First-principles data

Crystal, Space group, Case, Theory, Remark, Result, experiment
AlInN2, P-4m2, -, SCAN, -, atomic volume 13 Å³/atom, -
SrAg2Ga, R-3m, on the lattice of SrCu2Ga, DFT (PBEsol), -, electronic DOS in a window of about ±0.2 eV centered on the Fermi energy 0.459 states/eV per atom; mean carrier speed at the Fermi energy 7.333 10⁵ m/s, -
PbZrO3, Pnma, -, DFT (PBE), -, atomic volume 14 Å³/atom, "PbZrO3 (Pbam): volume 14.25 Å³/atom (300 K, diffraction)"
Os2BSb, P21, using the Fe2BSb cell parameters, DFT (r2SCAN), -, electronic DOS in a window of about ±0.2 eV centered on the Fermi energy 0.501 states/eV per atom, -
InGaN2, P3m1, -, AM05, -, average electron effective mass 0.05 m_e, -
zinc tin trioxide, Pnma, -, DFT (PBE), -, atomic volume 11 Å³/atom, -
BaSrHf2O6, P4/mmm, (001)-plane biaxial strain: -2%, DFT (PBE), -, lattice constant a 4.101 Å; unit-cell edge length c 8.451 Å; crystal density 7.920 g/cm^3; mean nearest-neighbour distance 2.233 Å; minimum first-shell coordination distance d_min of O 2.051 Å; longest O bond length in the first coordination shell 2.142 Å, -
beta-Sn3N4, P63/m, -0.75% uniaxial strain along [0001], DFT (LDA), -, calculated E_gap 0.0 eV, "unstrained Sn3N4 (γ, spinel, Fd-3m): band gap 1.55 eV"
MnFe6Pt, Cmmm, -, DFT (PBE), -, electronic DOS in a window of about ±0.2 eV centered on the Fermi energy 0.990 states/eV per atom; DOS spin polarization near EF 15.93 %; maximum local spin moment 2.516 μ_B, -
Pd3Ni3GeSi2, P-6, (0001)-plane biaxial strain: +1.6%, WC, -, electronic DOS in a window of about ±0.2 eV centered on the Fermi energy 0.241 states/eV per atom, -
CaLu2ZrCu4, R-3m, -, DFT (PBE), -, electronic DOS in a window of about ±0.2 eV centered on the Fermi energy 0.767 states/eV per atom, -
MgZnSe2, R-3m, -, PET-OMat-S+D3(BJ) (machine-learned potential), doubtful: the cell is unstable against strain in DFT, bulk elastic modulus 78 GPa, -
AlIn2GaO6, R3, -, DFT (PBE), -, elastic stiffness constant C33 261.7 GPa; elastic stiffness constant C44 67.10 GPa, -
SnSSe, P63mc, (0001)-plane biaxial strain: -1.5%, PBE+D3(BJ), -, lattice constant a 3.694 Å; unit-cell edge length c 12.05 Å; crystal density 5.355 g/cm^3; mean nearest-neighbour distance 2.627 Å; minimum first-shell coordination distance d_min of S 2.599 Å; longest S bond length in the first coordination shell 2.599 Å, -
Ti7V, P-6m2, (0001)-plane biaxial strain: -1%, MEAM (force field), -, strain-induced change in total energy 2.255 meV per atom; average in-plane stress (tensile positive) -2.115 GPa, -
diniobium pentoxide, I4/mmm, -, DFT (PBE), doubtful, harmonic mean of the directional hole effective masses 1.490 m_e, -